First-principles data

r²SCAN+rVV10 run on triclinic C6H24N4O8 (space group P-1, no. 2) finished: volume = 7.5 Å3/atom; vs experiment: volume = 8.08 Å³/atom (296 K, diffraction)
r²SCAN run on trigonal Ca1 Cd2 P2 (space group P-3m1, no. 164) finished: volume = 22.4 Å3/atom; vs experiment: volume = 22.28 Å³/atom (diffraction)
r²SCAN run on tetragonal Al1 Ir4 La2 Si3 (space group P-4m2, no. 115) finished: avg. Bader charge (La) = 1.61 e, avg. Bader charge (Ir) = -1.86 e, avg. Bader charge (Al) = 1.94 e, avg. Bader charge (Si) = 0.76 e
r²SCAN run on monoclinic Ca2 Ir2 Zn3 (space group C2/m, no. 12) finished: interband ε2 at 0.5 eV = 79, interband ε2 at 0.75 eV = 55, interband ε2 at 1 eV = 30, interband ε2 at 1.25 eV = 23, interband ε2 at 1.5 eV = 22, interband ε2 at 2 eV = 13